Simulation summary

LaZnAl in Pnma, no. 62 was studied in SevenNet-l3i5 (machine-learned potential), where its volume equals 23 Å³ per atom.
MgY<sub>2</sub>Sc in P4mm, no. 99 was studied in PET-OMat-S (machine-learned potential), where its volume equals 28 Å³ per atom.
Within DFT (PBEsol), PdNi<sub>2</sub>B in Cmcm, no. 63 is found to have a volume of 10 Å³ per atom.
Within r2SCAN+D3(BJ), AgAuSnTiTe<sub>4</sub> in C2, no. 5 is found to have a volume of 32 Å³ per atom.
Within DFT (PBEsol), Pd<sub>7</sub>Al<sub>3</sub> in C2/m, no. 12 is found to have a volume of 14 Å³ per atom.
Within HSE06 hybrid DFT, Zr<sub>8</sub>Ni in I4/mmm, no. 139 is found to have a volume of 21 Å³ per atom.
YTi<sub>2</sub>Ir<sub>2</sub> in I4/mmm, no. 139 was studied in r2SCAN meta-GGA, where its volume equals 19 Å³ per atom.
Ti<sub>5</sub>Se<sub>2</sub>S<sub>2</sub> in C2/m, no. 12 was studied in PET-OMAD-S (machine-learned potential), where its volume equals 17 Å³ per atom.
Experimentally, BiOBr (P4/nmm) has a volume of 20.64 Å³/atom (diffraction). Within PET-MAD-S 1.6+D3(BJ) (machine-learned potential), matlockite-type BiOBr is found to have a volume of 21 Å³ per atom.
Within r2SCAN+SOC, Ti<sub>2</sub>MoSb in P4/mmm, no. 123 is found to have a volume of 17 Å³ per atom.
Ag<sub>2</sub>Ga<sub>2</sub>STe<sub>3</sub> in C2, no. 5 was studied in HSE06 hybrid DFT, where its volume equals 28 Å³ per atom.
Within r2SCAN meta-GGA, Ga<sub>5</sub>As<sub>2</sub>Sb<sub>3</sub> in I-4m2, no. 119 is found to have a volume of 26 Å³ per atom.
Within SevenNet-0 (machine-learned potential), Fe5Co4Ni in P4/m (remark: doubtful: it relaxed to a cell whose proportions differ from the given one's by over 8%) is found to have a volume of 12 Å³ per atom.
Within DFT (PBEsol), Ni<sub>2</sub>CuIn<sub>2</sub> in P3m1, no. 156 is found to have a volume of 16 Å³ per atom.
Lu<sub>2</sub>Cu<sub>2</sub>SrPbSe<sub>6</sub> in Amm2, no. 38 was studied in r2SCAN meta-GGA, where its volume equals 24 Å³ per atom.
Within PET-MAD-S 1.6 (machine-learned potential), Sc<sub>5</sub>SiSe<sub>2</sub>S<sub>2</sub> in C2/m, no. 12 is found to have a volume of 19 Å³ per atom.